Y3FeZn2 (space group P4/mmm) was studied in DFT-PBEsol, where its K<sub>0</sub> equals 65 GPa.
cubic F<sub>6</sub>RaRb (space group Pm-3, cubic) (-1% strain applied along the [001] axis) was studied in r²SCAN+SOC, where its cell volume per atom equals 17.3 Å3/atom.
Within DFT-HSE06, tetragonal ordered Ga<sub>0.75</sub>Al<sub>0.25</sub>N (space group I-42m, tetragonal) (-3% strain applied along the [001] axis) is found to have a computed E<sub>g</sub>^dir of 3.616 eV. As measured, Ga0.75Al0.25N (alloy, P63mc) has a band gap of 3.95 eV (film, 106 nm, 300 K, spectroscopic ellipsometry).
Within DFT-r2SCAN, tetragonal CrGe<sub>2</sub> (space group I4/mmm, tetragonal) is found to have a formation energy of 0.21 eV per atom.
orthorhombic GeLi<sub>2</sub>S<sub>3</sub> (space group Imm2, orthorhombic) was studied in DFT-r2SCAN, where its cell volume per atom equals 20.1 Å3/atom.
Within HISS+SOC, rhombohedral Cd<sub>4</sub>PbS<sub>3</sub>Te<sub>2</sub> (space group R3m, rhombohedral) is found to have a computed bandgap energy of 0.98 eV.
Within DFT-PBEsol, GaAl2As3 (space group P3m1) is found to have a cell volume per atom of 23.0 Å3/atom.
Within DFT-HSE06, tetragonal CaMo<sub>2</sub>O<sub>4</sub> (space group I4<sub>1</sub>/amd, tetragonal) (+3.6% strain applied along the [100] axis) is found to have a total magnetic moment per atom of 0.00 μB per atom.
trigonal Ag<sub>2</sub>IrMg<sub>6</sub> (space group P-3m1, trigonal) was studied in DFT-r2SCAN, where its N(E) within ~0.2 eV of E<sub>F</sub> equals 0.354 states/eV per atom.
tetragonal AlTaY (space group P4/nmm, tetragonal) was studied in DFT-PBEsol, where its formation energy equals -0.19 eV per atom.
Within DFT-PBEsol, monoclinic CsF<sub>2</sub>O<sub>2</sub> (space group C2/m, monoclinic) is found to have a min. optical phonon freq. at Γ (imag. as negative) of -43.31 cm⁻¹.
Within DFT-PBEsol, orthorhombic Br<sub>4</sub>GeNa<sub>2</sub> (space group Cmmm, orthorhombic) is found to have a computed bandgap energy of 2.69 eV.